First-principles data

Crystal	Symmetry	System	Theory	Remark	Result	experiment
Re2S3Te	Imm2	on the lattice of W2S3Te	PBE+D3(BJ)	-	calculated band gap 0.00 eV	-
Y3Sc2InN6	P2/m	+1.5% uniaxial strain along [100]	PBE	-	electron effective mass 0.26 m_e	-
TaNbSi2	R-3m	at 5 GPa	PBEsol	-	atomic volume 16.1 Å3/atom	-
Cs2PdC2	P-3m1	-	PBEsol	-	arithmetic mean of the Voigt and Reuss shear moduli 13.09 GPa; Young's modulus (Voigt–Reuss–Hill average) 34.67 GPa; elastic stiffness c11 33.45 GPa; elastic stiffness c12 17.97 GPa; elastic stiffness c13 10.17 GPa	-
Rb6ClBr5	C2/m	+0.5% biaxial strain in the (100) plane	r2SCAN	-	calculated minimum vertical band gap 4.899 eV	-
WFe2Al	Fm-3m	-	PBE	not the ground state	magnetization M 0.23 μB/atom	-
Cd2Zn6S7Se	P3m1	+0.8% biaxial strain in the (0001) plane	PBEsol	-	E_strain 0.720 meV atom⁻¹	-
HgZnSTe	R3m	at 4 GPa	PBE	-	cell length a 4.204 Å; c-axis length 20.45 Å; ρ 6.774 g/cc; average nearest-neighbor distance 2.438 Å; minimum first-shell distance around Te 2.589 Å; maximum first-shell bond length around tellurium 2.768 Å	-
Ag2CeAs2	P-3m1	-	PBE	-	harmonic mean of the directional hole effective masses 0.880 m_e	-
cubic SrTiO3	-	at 6 GPa	PBE	-	mean clamped-ion dielectric constant 6.182	SrTiO3 (Pm-3m) at ambient pressure: electronic permittivity 6.1 (refractive index squared)
BC2N	Pmm2	-0.75% biaxial strain in the (100) plane	PBE	-	low-frequency dielectric constant 6.9	-
BiTiAl2O6	R3	-	PET-OMat-S (machine-learned potential)	-	elastic stiffness c44 68.79 GPa; Poisson's ratio (Voigt–Reuss–Hill average) 0.293; isotropic aggregate V_P 6.456 km s⁻¹; v_t (polycrystal) 3.494 km s⁻¹; Debye temperature from elastic constants 528.2 K	-
GdScTe2	R-3m	-	PBE	doubtful	electronic density of states near the Fermi level (within about 0.2 eV) 1.012 states/eV per atom; electron spin polarization in an energy window around E_F -44.39 %	-
ordered Ga0.2Al0.8P	Cm	-	GFN1-xTB (tight binding)	-	atomic volume 21.6 Å3/atom	-
Cd2SeTe	P-4m2	-2.4% biaxial strain in the (001) plane	PBE+SOC	without LO-TO splitting	maximum zone-center phonon frequency (no LO-TO splitting) 168 cm^-1	-
ordered Hg0.5Zn0.5S	P3m1	+6.75% shear strain between [1-100] and [11-20]	HSE06@PBE	-	calculated minimum vertical band gap 1.154 eV	-
Mg3CdZn2O6	Cm	+1% biaxial strain in the (001) plane	PBE	-	cell length a 12.28 Å; b-axis length 3.379 Å; c-axis length 7.827 Å; ρ 4.351 g/cc; average nearest-neighbor distance 2.014 Å; minimum first-shell distance around O 1.965 Å	-
ordered Ga0.75In0.25N	P3m1	-	r²SCAN+D3(BJ)	-	atomic volume 12.5 Å3/atom	-
chalcopyrite MgSiP2	-	+0.8% uniaxial strain along [001]	PBEsol	doubtful	low-frequency dielectric constant 11.3	-
AgSbSSe	R3m	-	r2SCAN	-	ρ 5.049 g/cc; average nearest-neighbor distance 2.565 Å; cell length a 4.697 Å; c-axis length 17.59 Å; average distance from the Sb site to its 4 nearest neighbors 2.655 Å	-
Pb2ZrGeO6	Pmm2	-	MACE-MPA-0+D3(BJ) (machine-learned potential)	-	ΔH_f -2.13 eV atom⁻¹	-
FeSbS2Se2	P-6m2	-	rVV10	not the ground state	ΔH_f -0.06 eV atom⁻¹	-
Sc2TiSiO7	Cm	+1% uniaxial strain along [100], other dimensions held	PBEsol	-	E_strain 0.908 meV atom⁻¹; σ_uniaxial (tensile > 0) 2.800 GPa	-
InSe	-	two-dimensional (2D) nanosheet, -1.5% biaxial strain in its plane	PW91	-	calculated band gap 1.95 eV	-
Cs2K3AgO2Te	P-4m2	-	LDA	doubtful: it includes the strain energy of another functional's geometry	ΔH_f -1.09 eV atom⁻¹	-
TiMg	R-3m	-	r²SCAN+rVV10	doubtful	electronic density of states near the Fermi level (within about 0.2 eV) 0.676 states/eV per atom	-
Ag2As2SnS6	P-3	-	rev-vdW-DF2	doubtful: it relaxed to a cell whose proportions differ from the given one's by over 8%; without LO-TO splitting	maximum zone-center phonon frequency (no LO-TO splitting) 351 cm^-1	-
1T-HfSe2	-	-	HSE06	-	calculated minimum vertical band gap 2.150 eV	smallest direct gap 2.02 eV (1T, reflectivity)
HfTa2NbSi4	Pmm2	-	PBEsol	-	calculated band gap 0.00 eV	-
K2AuF4	C2/m	started as C2/m	SevenNet-0 (machine-learned potential)	-	ΔH_f -1.95 eV atom⁻¹	-
TiO2	R32	on the lattice of SnO2	PBE	-	low-frequency dielectric constant 8.3	unstrained TiO2 (rutile, P42/mnm): static permittivity 100 (298 K)
ordered Ba0.5Sr0.5TiO3	P4mm	-	PBEsol+U	-	atomic volume 12.2 Å3/atom	-